Compound; Space group; System; Theory; Result; lab value
InGaN2; P-4m2; +2% uniaxial strain along [110]; GGA-PBEsol; "energy relative to the unstrained cell 1.999 meV/atom; uniaxial stress, positive in tension 2.456 GPa"; -
ScTiC2; R-3m; -; LAK; "density of states within about 0.2 eV of the Fermi level 0.423 states/eV per atom; mean Fermi velocity 6.011 10⁵ m/s"; -
Ti4CN3; Cmmm; -; GFN1-xTB (tight binding); volume 9.4 Å³ per atom; -
Pd2GeSi; P21; -; GGA-PBE; volume 15.7 Å³ per atom; -
titanium trifluoride; -; two-dimensional (2D) nanosheet; WC; work function 4.68 eV; -
YScV2O6; P-3m1; spins ferromagnetic; GGA-PBEsol; net magnetic moment 0.32 μB per atom; -
VNbO4; Cmmm; spins ferromagnetic; HSE03; net magnetic moment 0.33 μB per atom; -
Zr3Sn3N8; R-3m; -; vdW-DF-cx; computed smallest direct gap 1.697 eV; -
Ruddlesden-Popper Sr2MnO4; -; +1.12% shear strain between [100] and [001]; LDA; net magnetic moment 0.00 μB per atom; -
indium phosphide; R-3m; -; GGA-PBEsol; volume 25.8 Å³ per atom; InP (F-43m): volume = 25.27 Å³/atom (diffraction)
Ag3Bi2SbS6; P-3m1; -; GGA-PBE; formation energy -0.20 eV per atom; -
CdSc2SnO6; P-6m2; -; MACE-MPA-0 (machine-learned potential); "elastic constant C44 39.12 GPa; Poisson's ratio (Hill average) 0.415"; -